MgCdZnO3 (P-3m1), -2% uniaxial strain along [0001]
functional: r2SCAN+D4
wavenumber of the lowest-lying optical phonon at the Brillouin zone centre (negative if imaginary): 64.60 1/cm
mean clamped-ion dielectric constant: 4.393
direction-averaged n(0): 2.096

NaTaF6 (P42/mcm)
functional: SevenNet-0 (machine-learned potential)
wavenumber of the lowest-lying optical phonon at the Brillouin zone centre (negative if imaginary): 33.45 1/cm

tetragonal scheelite VBiO4, ε_biax = +3% in the (110) plane
functional: PET-OMAD-S+D3(BJ) (machine-learned potential)
volume per atom: 12.7 Å³/atom
experiment: unstrained VBiO4 (Pbcn): volume 13.46 Å³/atom (diffraction)

ZnHgSe2 (Pna2_1)
functional: GGA-PBEsol
volume per atom: 25.3 Å³/atom

Ni4N (Pm-3m), -1.2% biaxial strain in the (001) plane
functional: CHGNet 0.3.0 (machine-learned potential)
volume per atom: 10.2 Å³/atom

Pb3S2Se (Cmcm)
functional: r2SCAN meta-GGA
calculated energy band gap: 0.66 eV

B2NP (P3m1)
functional: HSEsol
K0: 240 GPa

Sr6Si2N (Fm-3m)
functional: PET-OMAD-S (machine-learned potential)
K0: 31 GPa

Sc2S2Te (Immm)
functional: r2SCAN meta-GGA
average electron effective mass: 0.71 mₑ

tetrarooseveltite (BiAsO4)
functional: r2SCAN meta-GGA
volume per atom: 12.7 Å³/atom
experiment: volume 12.58 Å³/atom (diffraction)

Tl2HfZrS4Cl2 (Pm)
functional: GGA-PBEsol
K0: 30 GPa

SnZrHfS6 (R3), at 2 GPa
functional: r2SCAN+D3(BJ)
remark: without LO-TO splitting
highest phonon wavenumber at q = 0 (without LO–TO splitting): 343 1/cm

Cu2InGaS4 (I-4), -1.5% uniaxial strain along [110]
functional: DFT-LDA
energy relative to the unstrained structure: 1.259 meV per atom
uniaxial stress (tension positive): -1.408 GPa

ZnRbSbCl6 (P312)
functional: PET-OMAD-S+D3(BJ) (machine-learned potential)
volume per atom: 28.8 Å³/atom

SnNbS2Se2 (P-3m1), ε_biax = -2.4% in the (0001) plane
functional: r2SCAN+D3(BJ)
(0001) out-of-plane strain: 1.629 %

SnPb3O6 (R-3)
functional: v2-sregTM
average electron effective mass: 2.57 mₑ